compound  symmetry  system  experimental value  method  result
AgAlO₂  Pna2₁  -  -  DFT-HSE06  calculated minimum direct band gap 2.66 eV
LaIr₂Ge₂  I4/mmm  -  -  DFT-r2SCAN  ΔHf -0.86 eV per atom
Nb₃Si  Cmmm  -  -  DFT-r2SCAN  ΔHf -0.22 eV per atom
Zr₂N₂Te  I4/mmm  compare: structure  -  PBEsol against the same structure  relative energy ΔE_PBEsol referenced to the lower-energy structure reported for the trial 84 meV/atom
CsAs₄O₆Cl  R3m  -  -  r²SCAN+rVV10  net spin moment 0.00 μB per atom
TlAgCdSe₂  P2₁/m  -  -  r²SCAN+rVV10  ΔHf -0.44 eV per atom
MnPdF₆  P3̄1c  -  -  r²SCAN+U  ρ_calc 4.61 g/cm^3; energy above the convex hull of competing phases 51 meV/atom
Mn₂RuO₆  P4₂/mnm  -  -  DFT-r2SCAN  calculated bandgap 0.23 eV
Li7Pb2  P-3m1  -  Li7Pb2 (hexagonal, P321): density = 4.59 g/cm³ (X-ray density, X-ray diffraction)  DFT-r2SCAN  ρ_calc 4.63 g/cm^3; energy above the convex hull of competing phases -7 meV/atom; cohesion energy 2.23 eV per atom; DOS at the Fermi level 0.22 per eV per atom
NaAsSeS  Cc  -  -  DFT-HSE06  calculated bandgap 1.36 eV
MnSe  P4/nmm  -  MnSe (F-43m): band gap = 3.4 eV (film)  DFT-HSE06  calculated minimum direct band gap 3.01 eV
BiO₂  C2/c  -  -  r²SCAN+rVV10  ΔHf -1.18 eV per atom
Li₆LuP₃  P3̄m1  -  -  DFT-r2SCAN  G-modulus 36.1 GPa; Young's modulus 74 GPa
cotunnite-type ZrO₂  -  -  ZrO2 (P21/c): volume = 11.72 Å³/atom (diffraction)  r²SCANh  cell volume per atom 10.0 Å^3/atom
Ti₃Fe₃SiAs₂  P6̄2m  -  -  DFT-r2SCAN  ΔHf -0.71 eV per atom
Li₂CrCl₄  Imma  -  -  r²SCAN+U  ΔHf -1.72 eV per atom
ordered Ge₀.₅Si₀.₅O₂  P4̄2₁m  -  -  r²SCANh  net spin moment 0.00 μB per atom
RbLuF4  P4/mmm  -  -  DFT-r2SCAN  net spin moment 0.00 μB per atom
LaPd₃Pt₂  Amm2  -  -  DFT-r2SCAN  ρ_calc 12.67 g/cm^3; cohesion energy 5.29 eV per atom; DOS at the Fermi level 0.77 per eV per atom
NaZnPO₄  C2  -  -  DFT-r2SCAN  ΔHf -2.21 eV per atom
Ba(CN)2  R-3m  -  Ba(CN)2 (phase not stated): formation enthalpy = -0.4154 eV/atom  DFT-r2SCAN  ΔHf -0.44 eV per atom
Y₆RuI₁₀  P1̄  -  -  HSE06 under pressure (with r²SCAN+rVV10's cells and pressures)  HSE06 minimum direct gap deformation potential dE_g^dir/d ln V 1.28 eV
Ba₂Cr₃NiAs₄  C2/m  -  -  DFT-r2SCAN  maximum local moment m_max 3.07 μB; unsigned degree of spin polarisation at EF 0.0 %
CsMgF₃  Pm3̄m  -  -  r²SCAN+rVV10  cell volume per atom 14.5 Å^3/atom